formula & space group & case & theory & remark & result & experiment \\
\hline
Hf$_2$Ti$_2$CN$_3$ & R3m, rhombohedral & (0001) biaxial strain, ε = +2% & WC & - & density of states N(E) averaged over approximately E$_F$ ± 0.2 eV 0.385 states/eV per atom & - \\
cubic Laves phase LaAl2 & Fd-3m & - & r²SCAN & - & density of states N(E) averaged over approximately E$_F$ ± 0.2 eV 0.570 states/eV per atom & - \\
AgAl & R$\bar{3}$m, rhombohedral & - & RPBE & - & density of states N(E) averaged over approximately E$_F$ ± 0.2 eV 0.349 states/eV per atom; Fermi-surface average of v$_F$ 10.27 10⁵ m/s & - \\
PbSnSb$_2$ & P$\bar{6}$m2, hexagonal & - & rSCAN & - & density of states N(E) averaged over approximately E$_F$ ± 0.2 eV 0.203 states/eV per atom; Fermi-surface average of v$_F$ 7.245 10⁵ m/s & - \\
AlCu & R$\bar{3}$m, rhombohedral & - & GGA-PBE & - & density of states N(E) averaged over approximately E$_F$ ± 0.2 eV 0.310 states/eV per atom; Fermi-surface average of v$_F$ 9.481 10⁵ m/s & - \\
InTe & Fm-3m & -2% uniaxial strain along [001] & PW91 & - & density of states N(E) averaged over approximately E$_F$ ± 0.2 eV 0.500 states/eV per atom; Fermi-surface average of v$_F$ 9.085 10⁵ m/s & - \\
BiInO$_2$Te & I4mm, tetragonal & - & GGA-PBE & - & density of states N(E) averaged over approximately E$_F$ ± 0.2 eV 0.200 states/eV per atom & - \\
Sc3CoB2C2 & Imm2 & - & LDA & - & density of states N(E) averaged over approximately E$_F$ ± 0.2 eV 0.654 states/eV per atom & - \\
Co2RuPtCu4 & P4mm & - & GGA-PBE & - & density of states N(E) averaged over approximately E$_F$ ± 0.2 eV 0.760 states/eV per atom; spin polarisation in the vicinity of the Fermi level -28.21 %; highest spin magnetic moment among all atomic sites 1.734 μB & - \\
Fe2ZrSi2 & I4/mmm & - & GGA-PBEsol & - & density of states N(E) averaged over approximately E$_F$ ± 0.2 eV 0.811 states/eV per atom & - \\
2H-elemental silver & - & initially HCP & LDA & - & density of states N(E) averaged over approximately E$_F$ ± 0.2 eV 0.275 states/eV per atom; Fermi-surface average of v$_F$ 13.52 10⁵ m/s; Voigt–Reuss–Hill shear modulus 39.21 GPa; VRH Young's modulus 107.2 GPa; energy relative to fcc 4.72 meV per atom; VRH Poisson's ratio 0.367 & Ag (Fm-3m): shear modulus 30 GPa (polycrystal, annealed, commercial purity), Young's modulus 75.8 GPa (298 K), Poisson's ratio 0.354 (treated as isotropic solid) \\
FeCoNi & P2/m & -1.6% uniaxial strain along [001] & GGA-PBEsol & - & density of states N(E) averaged over approximately E$_F$ ± 0.2 eV 0.809 states/eV per atom; spin polarisation in the vicinity of the Fermi level -61.40 %; highest spin magnetic moment among all atomic sites 2.623 μB & - \\
Zr$_3$Sn & Fm$\bar{3}$m, cubic & +3% [111] uniaxial strain & GGA-PBEsol & - & density of states N(E) averaged over approximately E$_F$ ± 0.2 eV 1.472 states/eV per atom; Fermi-surface average of v$_F$ 2.166 10⁵ m/s; total energy per atom referenced to zero strain 7.884 meV per atom; uniaxial stress (+ tensile, − compressive) 3.837 GPa & - \\
Au$_2$Se$_2$Te & - & sheet & LDA & doubtful & density of states N(E) averaged over approximately E$_F$ ± 0.2 eV 0.567 states/eV per atom & - \\
NaCeO$_2$ & I4$_1$/amd, tetragonal & - & GGA-PBE & - & density of states N(E) averaged over approximately E$_F$ ± 0.2 eV 0.785 states/eV per atom; spin polarisation in the vicinity of the Fermi level 97.54 %; highest spin magnetic moment among all atomic sites 0.933 μB & ordered moment 0.57 μB (for Ce, 1.5 K, neutron powder diffraction) \\
CoNiSn$_2$ & Pnnm, orthorhombic & - & r2SCAN+rVV10 & - & density of states N(E) averaged over approximately E$_F$ ± 0.2 eV 0.538 states/eV per atom & - \\
Ag$_4$AsF & R$\bar{3}$m, rhombohedral & - & PW91 & - & density of states N(E) averaged over approximately E$_F$ ± 0.2 eV 0.182 states/eV per atom & - \\
alpha-iron disilicide & - & - & r²SCAN & - & density of states N(E) averaged over approximately E$_F$ ± 0.2 eV 0.340 states/eV per atom & - \\
potassium trifluorochromate(II) & Pm$\bar{3}$m, cubic & - & WC & - & density of states N(E) averaged over approximately E$_F$ ± 0.2 eV 0.183 states/eV per atom; spin polarisation in the vicinity of the Fermi level 100 %; highest spin magnetic moment among all atomic sites 3.176 μB & KCrF3 (monoclinic perovskite (I112/m), C2/m): ordered moment 3.34 μB (for Cr, 10 K, neutron powder diffraction) \\
fcc Ir & Fm-3m & - & AM05 & - & density of states N(E) averaged over approximately E$_F$ ± 0.2 eV 0.894 states/eV per atom; Fermi-surface average of v$_F$ 8.007 10⁵ m/s; direction-averaged Drude plasma frequency 10.75 eV; direction-averaged resistivity scaling figure of merit (ρ$_{0λ}$) 3.659 10⁻¹⁶ Ω m² & Ir (Fm-3m): product of resistivity and mean free path 3.8 10⁻¹⁶ Ω m² (film, 295 K, by Fuchs' model, Fuchs-Sondheimer fit of resistivity against thickness) \\
HfSnSe$_2$Te$_2$ & - & sheet & r²SCAN & doubtful & density of states N(E) averaged over approximately E$_F$ ± 0.2 eV 0.153 states/eV per atom & - \\
TiMoC & I$\bar{4}$m2, tetragonal & (001) plane strained biaxially by +1%, remaining dimensions unchanged & GGA-PBE & - & density of states N(E) averaged over approximately E$_F$ ± 0.2 eV 0.581 states/eV per atom; total energy per atom referenced to zero strain 3.995 meV per atom; mean in-plane stress (negative in compression) 5.067 GPa & - \\
C54 titanium disilicide & Fddd, orthorhombic & - & RPBE & - & density of states N(E) averaged over approximately E$_F$ ± 0.2 eV 0.366 states/eV per atom & - \\
Mn$_2$PCl & P3m1, trigonal & spin-unpolarized & RPBE+U & - & density of states N(E) averaged over approximately E$_F$ ± 0.2 eV 0.577 states/eV per atom; Fermi-surface average of v$_F$ 1.677 10⁵ m/s & - \\